| Crystal | Space group | System | Method | Remark | Result | measured |
|---|---|---|---|---|---|---|
| Au5Ag | No. 189 | +1.5% [0001]/[11-20] shear strain | r2SCAN meta-GGA | - | density of electronic states g(E) within roughly 0.2 eV on either side of the Fermi level 0.268 states/eV per atom; strain energy 0.258 meV per atom; shear stress σ_s 0.300 GPa | - |
| SrMgZn2Ge2 | P-3m1 | -2.4% biaxial strain in the (0001) plane, other dimensions held | r2SCAN+rVV10 | - | density of electronic states g(E) within roughly 0.2 eV on either side of the Fermi level 0.110 states/eV per atom; strain energy 15.31 meV per atom; average in-plane normal stress (+ tensile, − compressive) -5.299 GPa | - |
| BaCuAlSi2 | I-4m2 | +0.8% uniaxial strain along [001] | HSE06 hybrid DFT | - | density of electronic states g(E) within roughly 0.2 eV on either side of the Fermi level 0.156 states/eV per atom; strain energy 0.373 meV per atom; axial stress under uniaxial loading (tensile positive) 0.738 GPa | - |
| Ni2AuCd | No. 123 | uniaxially strained by +1% along [100] | DFT (PBEsol) | - | density of electronic states g(E) within roughly 0.2 eV on either side of the Fermi level 0.892 states/eV per atom; mean Fermi velocity ⟨v_F⟩ 3.054 10⁵ m/s; strain energy 0.089 meV per atom; axial stress under uniaxial loading (tensile positive) 0.526 GPa | - |
| BaPdAgGa | R3m | - | DFT (PBEsol) | - | density of electronic states g(E) within roughly 0.2 eV on either side of the Fermi level 0.574 states/eV per atom; mean Fermi velocity ⟨v_F⟩ 5.394 10⁵ m/s; G_VRH 20.14 GPa; Hill Young's modulus E_H 53.74 GPa; elastic stiffness constant C11 101.7 GPa; elastic stiffness constant C12 51.12 GPa | - |
| HfZrRu2As2 | No. 115 | - | r2SCAN+SOC | - | density of electronic states g(E) within roughly 0.2 eV on either side of the Fermi level 1.115 states/eV per atom | - |
| NbRuRhPt | No. 47 | - | DFT-LDA | - | density of electronic states g(E) within roughly 0.2 eV on either side of the Fermi level 0.563 states/eV per atom; mean Fermi velocity ⟨v_F⟩ 5.060 10⁵ m/s | - |
| Mg6Al2N | No. 225 | - | r2SCAN+D4 | - | density of electronic states g(E) within roughly 0.2 eV on either side of the Fermi level 0.411 states/eV per atom | - |
| TiMo2S4Se2 | No. 164 | - | HSE06 hybrid DFT | - | density of electronic states g(E) within roughly 0.2 eV on either side of the Fermi level 0.255 states/eV per atom | - |
| hexagonal niobium diboride | - | - | SCAN | - | density of electronic states g(E) within roughly 0.2 eV on either side of the Fermi level 0.337 states/eV per atom; mean Fermi velocity ⟨v_F⟩ 8.439 10⁵ m/s | - |
| Ge9C | No. 160 | uniaxially strained by +1.6% along [0001] | DFT-LDA | - | density of electronic states g(E) within roughly 0.2 eV on either side of the Fermi level 0.081 states/eV per atom | - |
| Si7C | No. 38 | under biaxial strain of -3% in the (010) plane, other dimensions fixed | GFN1-xTB (tight binding) | - | density of electronic states g(E) within roughly 0.2 eV on either side of the Fermi level 0.179 states/eV per atom; strain energy 23.41 meV per atom; average in-plane normal stress (+ tensile, − compressive) -6.955 GPa | - |
| Mg4RhCu | No. 97 | - | DFT-LDA | - | density of electronic states g(E) within roughly 0.2 eV on either side of the Fermi level 0.240 states/eV per atom | - |
| CoNiW2As4 | No. 164 | lattice fixed to that of CoNiW2P4 | r2SCAN meta-GGA | - | density of electronic states g(E) within roughly 0.2 eV on either side of the Fermi level 0.285 states/eV per atom | - |
| LaAuSn | No. 186 | ε_biax = +1% in the (0001) plane | DFT-LDA | doubtful: the average over energy may be far from the value at the Fermi level itself, and can even change the other way | density of electronic states g(E) within roughly 0.2 eV on either side of the Fermi level 0.241 states/eV per atom | - |
| TaRh2Ru | No. 123 | - | rSCAN | - | density of electronic states g(E) within roughly 0.2 eV on either side of the Fermi level 0.742 states/eV per atom; mean Fermi velocity ⟨v_F⟩ 4.921 10⁵ m/s | - |
| Nb2Ag | No. 69 | - | optB88-vdW | - | density of electronic states g(E) within roughly 0.2 eV on either side of the Fermi level 0.668 states/eV per atom; mean Fermi velocity ⟨v_F⟩ 4.722 10⁵ m/s | - |
| Zr5V | No. 12 | - | DFT (PBEsol) | - | density of electronic states g(E) within roughly 0.2 eV on either side of the Fermi level 1.495 states/eV per atom; G_VRH 27.16 GPa; Hill Young's modulus E_H 74.71 GPa; Poisson's ratio ν_H in the Hill approximation 0.375; polycrystalline P-wave velocity 4.462 km s⁻¹; transverse wave speed c_T in a polycrystalline solid 1.993 km s⁻¹ | - |
| ZrPd5 | No. 65 | - | r2SCAN+rVV10 | - | density of electronic states g(E) within roughly 0.2 eV on either side of the Fermi level 0.361 states/eV per atom | - |
| platinum | - | ε_biax = -0.5% in the (110) plane | r2SCAN meta-GGA | - | density of electronic states g(E) within roughly 0.2 eV on either side of the Fermi level 1.732 states/eV per atom; mean Fermi velocity ⟨v_F⟩ 4.397 10⁵ m/s; intraband plasma frequency ω_p (isotropic average) 8.881 eV; direction-averaged ρλ 3.642 10⁻¹⁶ Ω m²; strain energy 0.511 meV per atom; average in-plane normal stress (+ tensile, − compressive) -1.161 GPa | unstrained Pt (Fm-3m): plasma energy 6.6 eV (300 K, infrared Drude fit) |
| Sr2PdAg | No. 123 | - | HSE06 hybrid DFT | - | density of electronic states g(E) within roughly 0.2 eV on either side of the Fermi level 0.395 states/eV per atom; mean Fermi velocity ⟨v_F⟩ 7.044 10⁵ m/s; G_VRH 15.73 GPa; Hill Young's modulus E_H 40.62 GPa; elastic stiffness constant C11 58.10 GPa; elastic stiffness constant C12 21.01 GPa | - |
| ordered Sn0.25Si0.75 | No. 63 | ε_biax = -1.5% in the (100) plane | r2SCAN meta-GGA | - | density of electronic states g(E) within roughly 0.2 eV on either side of the Fermi level 0.136 states/eV per atom; average in-plane normal stress (+ tensile, − compressive) -1.963 GPa | - |
| NiAlP | F-43m | - | SG4 | - | density of electronic states g(E) within roughly 0.2 eV on either side of the Fermi level 0.185 states/eV per atom; mean Fermi velocity ⟨v_F⟩ 4.805 10⁵ m/s; G_VRH 49.94 GPa; Hill Young's modulus E_H 135.0 GPa; elastic stiffness constant C11 185.7 GPa; elastic stiffness constant C12 134.1 GPa | - |
| Zr5Hg | No. 123 | - | WC | - | density of electronic states g(E) within roughly 0.2 eV on either side of the Fermi level 1.189 states/eV per atom | - |
| Co2PtPdSi2 | No. 99 | uniaxial [110] strain of +2.25%, laterally clamped | SCAN | - | density of electronic states g(E) within roughly 0.2 eV on either side of the Fermi level 0.677 states/eV per atom | - |
| MnCo2Ge | No. 225 | - | r2SCAN+rVV10 | - | density of electronic states g(E) within roughly 0.2 eV on either side of the Fermi level 0.316 states/eV per atom; mean Fermi velocity ⟨v_F⟩ 5.404 10⁵ m/s; spin polarization near the Fermi level 81.13 %; largest single-site spin moment (m_max) 3.226 Bohr magnetons | ordered moment 3.25 μB (for Mn, XMCD) |
| Hf2CCd | No. 160 | lattice fixed to that of Hf2CSn | DFT (PBEsol) | - | density of electronic states g(E) within roughly 0.2 eV on either side of the Fermi level 0.595 states/eV per atom; mean Fermi velocity ⟨v_F⟩ 3.373 10⁵ m/s; intraband plasma frequency ω_p (isotropic average) 3.794 eV; basal-plane Drude plasma energy ħω_p 4.311 eV; unscreened plasma frequency along c 2.453 eV; direction-averaged ρλ 14.73 10⁻¹⁶ Ω m² | - |
| MoIrPt | No. 107 | - | OFR2 | - | density of electronic states g(E) within roughly 0.2 eV on either side of the Fermi level 0.740 states/eV per atom; mean Fermi velocity ⟨v_F⟩ 5.087 10⁵ m/s | - |
| MoRh2 | No. 194 | - | DFT-LDA | - | density of electronic states g(E) within roughly 0.2 eV on either side of the Fermi level 0.999 states/eV per atom | - |
| ordered InSe0.5S0.5 | No. 160 | lattice fixed to that of Y2SeS | optB88-vdW | - | density of electronic states g(E) within roughly 0.2 eV on either side of the Fermi level 0.207 states/eV per atom; mean Fermi velocity ⟨v_F⟩ 5.191 10⁵ m/s | - |
| Ni2ScGe2 | No. 139 | - | optB88-vdW | - | density of electronic states g(E) within roughly 0.2 eV on either side of the Fermi level 0.810 states/eV per atom | - |
| DyRu2P2 | No. 139 | - | HSE06 hybrid DFT | - | density of electronic states g(E) within roughly 0.2 eV on either side of the Fermi level 0.269 states/eV per atom; spin polarization near the Fermi level 0.76 %; largest single-site spin moment (m_max) 5.039 Bohr magnetons | - |